We ran HSE06+D3 on orthorhombic C2HCl5 [No. 62] (under 2 GPa) and found that its theoretical band gap is 6.18 eV.

When tetragonal NiRu4 [No. 139] is calculated with DFT-r2SCAN, the theoretical band gap is 0.00 eV.

We ran MS1 on Kr [Fm-3m] and found that its theoretical band gap is 8.13 eV. In experiments on Kr (solid, Fm-3m), the band gap is 11.62 eV (4.2 K, exciton absorption series limit).

We ran HSEsol on tetragonal CaIn2Te4 [No. 97] (ε_biax = -3% in the (001) plane) and found that its theoretical band gap is 1.29 eV.

When Pd5AuC2 [C2] is calculated with HSE03, the theoretical band gap is 0.00 eV.

When LuSe5 [Cmcm] (at 1.5 GPa) is calculated with rev-vdW-DF2, the theoretical band gap is 0.00 eV.

We ran SOGGA on tetragonal Fe5NiPd3Pt [No. 99] and found that its theoretical band gap is 0.00 eV.

We ran r²SCAN+SOC on MgMnRh2 [Fm-3m] (remark: not the ground state) and found that its theoretical band gap is 0.00 eV.

We ran r²SCAN0 on chalcopyrite CuInTe2 (ε_biax = +2% in the (001) plane) and found that its theoretical band gap is 1.75 eV. Experiment gives unstrained CuInTe2 (I-42d) a band gap of 0.95 eV.

We ran HSE06+D3(BJ) on rhombohedral ordered Ta0.5Nb0.5S2 [No. 160] and found that its theoretical band gap is 0.00 eV.

When orthorhombic N2O6SbSr4Ta [No. 38] is calculated with DD-PBE0, the theoretical band gap is 4.45 eV.

When tetragonal C2Ca [No. 139] (under 6 GPa) is calculated with GW (G0W0 from PBE), the theoretical band gap is 2.50 eV.